DFT results

| crystal | symmetry | theory | result | measured |
|---|---|---|---|---|
| HfZr6In5 | P2/m, monoclinic | r²SCAN | mean Bader charge (Hf) 0.24 e; mean Bader charge (Zr) 0.78 e; mean Bader charge (In) -0.99 e | - |
| C20H30Cl2O2P2Pt | P-1, triclinic | r2SCAN+rVV10 shifted to the HSE06 gap | onset of direct absorption at 1 per μm 4.31 eV; calculated onset above band gap 0.07 eV; onset of direct absorption at 10 per μm 4.57 eV; direct absorption at 589 nm 0.00 per μm; efficiency of an ideal solar cell 0.5 μm thick by direct absorption 0.0 % | - |
| Cs2La2ZrSe6 | C2/m, monoclinic | r2SCAN+rVV10 | electron density of states mass 0.95 m_e; effective density of conduction states at 300 K 2.3e+19 per cm³; distance to the next conduction band 0.22 eV; hole mass 1.2 m_e; hole density of states mass 2.1 m_e; effective density of valence states at 300 K 7.8e+19 per cm³ | - |
| Co7Ru | Fm-3m, cubic | r²SCAN | permittivity at 633 nm (ε1) -8.1; permittivity at 633 nm (ε2) 26 | - |
| La2CuAu3Si4 | P-4m2 | r²SCAN | density 9.06 g/cm³ | - |
| ZnScInS3 | Cmcm | r²SCAN | nearest neighbours (Zn–S) 2.28 Å; nearest neighbours (Sc–S) 2.60 Å; nearest neighbours (In–S) 3.18 Å | - |
| Rh4PdZn5 | P4/mmm, tetragonal | r²SCAN | states at the Fermi level per eV per atom of its element (Rh 4d) 0.61; states at the Fermi level per eV per atom of its element (Pd 4d) 0.11; states at the Fermi level per eV per atom of its element (Zn 3d) 0.017 | - |
| Y2Cu7Ga3 | P2/m | r²SCAN | absorption of a small sphere in water (400 to 700 nm) 24 μm²/μm³; absorption of a small sphere in water (700 to 1350 nm) 4.7 μm²/μm³ | - |
| ordered ZnGe0.5Si0.5N2 | P21, monoclinic | r²SCAN | electrons per atom (filled shells, Zn 3d) 10; band centre from the valence band top (filled shells, Zn 3d) -5.01 eV; electrons per atom (filled shells, Ge 4s) 0.9; band centre from the valence band top (filled shells, Ge 4s) -10.38 eV; electrons per atom (filled shells, Ge 4p) 1.2; band centre from the valence band top (filled shells, Ge 4p) -4.41 eV | - |
| Cd3GeO5 | P4/nmm, tetragonal | r²SCAN | nearest neighbours (Ge–O) 1.75 Å; nearest neighbours (Cd–O) 2.13 Å | - |
| La2Pd2Zn15 | R-3m, rhombohedral | r²SCAN | electrons per atom (filled shells, Zn 3d) 10; band centre from the Fermi level (filled shells, Zn 3d) -7.55 eV | - |
| K4LiPu3O8 | C2/m, monoclinic | r2SCAN+U | nearest neighbours (Pu–O) 2.23 Å; nearest neighbours (Li–O) 2.45 Å; nearest neighbours (K–O) 2.69 Å | - |
| YAg2InO4 | P-3m1 | r²SCAN | gap slope with pressure 24.0 meV/GPa; calculated gap slope with log volume -2.78 eV; calculated least direct gap slope with log volume -4.76 eV; hydrostatic bulk modulus 116 GPa | - |
| ScPd5Cu2 | Pbam, orthorhombic | r²SCAN | reflectance (450 nm) 56 %; reflectance (550 nm) 57 %; reflectance (633 nm) 61 %; reflectance (650 nm) 62 % | - |
| Cs2(O2)Cl | C2/m | r2SCAN+rVV10 | site moments (O) 0.32 μB | - |
| Sc4Ge3 | I-43d, cubic | r²SCAN | sunlight absorbed by an opaque piece 48 %; daylight through a 10 nm film 26 %; mean interband ε2 from 800 to 2500 nm 29 | - |
| Bi2CoO3(SO4) | Pbcm | r2SCAN+U+rVV10 | distance to the next valence band of its spin 0.00 eV | - |
| PbS | Cmcm, orthorhombic | r2SCAN+rVV10 | volume 25.8 Å³/atom | PbS (Fm-3m): volume = 25.86 Å³/atom (120 K, diffraction) |
| CaLaGa3O7 | Cmm2, orthorhombic | r2SCAN + spin-orbit coupling | valence spin splitting 0.00 meV; conduction spin splitting 0.00 meV | - |
| NiPt4Cu3 | I4/mmm, tetragonal | r²SCAN | mean Bader charge (Ni) 0.48 e; mean Bader charge (Pt) -0.42 e; mean Bader charge (Cu) 0.40 e | - |
| Ca3Ni2Si3 | Cmcm, orthorhombic | r²SCAN | mean Bader charge (Ca) 1.34 e; mean Bader charge (Ni) -0.96 e; mean Bader charge (Si) -0.70 e | - |
| ordered Hf0.5Zr0.5TiP | I4mm, tetragonal | r²SCAN | nearest neighbours (Ti–Ti) 2.60 Å; nearest neighbours (Ti–P) 2.61 Å; nearest neighbours (Hf–P) 2.70 Å; nearest neighbours (Zr–P) 2.70 Å | - |
| Mg6Rh2Pd | P-3m1 | r²SCAN | volume 16.7 Å³/atom | - |
| BaTe6 | P21/m, monoclinic | r2SCAN+rVV10 | field gradient Vzz (Ba) 6.72 ×10²¹ V/m²; field gradient's asymmetry (Ba) 0.82; quadrupole coupling size (Ba) 38.3 MHz; highest NQR line (Ba) 21.2 MHz | - |